LiMgBN2 (I-4m2) by r2SCAN (remark: without LO-TO splitting) → top optical phonon 1731 cm⁻¹
CsTlBi2S4 (#10) by r²SCAN+rVV10 (remark: without LO-TO splitting) → top optical phonon 266 cm⁻¹
K2Pd(CN)4 (#12) by HSE06 (remark: without LO-TO splitting) → top optical phonon 2264 cm⁻¹
La3InS6 (#34) by r2SCAN (remark: without LO-TO splitting) → top optical phonon 369 cm⁻¹
CsLu(CO3)2 (#115) by HSE06 (remark: without LO-TO splitting) → top optical phonon 1588 cm⁻¹
TlNbOCl4 (C2) by r²SCAN+rVV10 (remark: without LO-TO splitting) → top optical phonon 723 cm⁻¹
NaI (#194) by r²SCAN+rVV10 (remark: without LO-TO splitting) → top optical phonon 146 cm⁻¹ [measured: NaI (Fm-3m): highest zone-centre phonon 115 cm⁻¹ (film, far-infrared transmission)]
V2O5 (#115) by r2SCAN (remark: without LO-TO splitting) → top optical phonon 1010 cm⁻¹ [measured: V2O5 (Pmmn): highest zone-centre phonon 992 cm⁻¹ (Raman spectroscopy)]
Li3Al3SiCl16 (#218) by r2SCAN (remark: without LO-TO splitting) → top optical phonon 605 cm⁻¹
CsNa2PS4 (#31) by r²SCAN+rVV10 (remark: without LO-TO splitting) → top optical phonon 559 cm⁻¹
Rb2Nb2OSe5 (#4) by r²SCAN+rVV10 (remark: without LO-TO splitting) → top optical phonon 602 cm⁻¹
Al2TaO4(PO4) (#17) by r²SCAN+rVV10 (remark: without LO-TO splitting) → top optical phonon 1149 cm⁻¹